First-principles data

CuBS2 in I-42d, +0.8% biaxial strain in the (100) plane
functional: HSE06
calculated band gap: 2.8 eV
measured: unstrained CuBS2 (I-42d): band gap = 3.61 eV (powder, UV-Vis diffuse reflectance)

Ba$_{2}$AgLiTe$_{2}$F$_{2}$ in P-4m2, +6.75% [001]/[100] shear strain
functional: DD-RSH-CAM
calculated band gap: 3.4 eV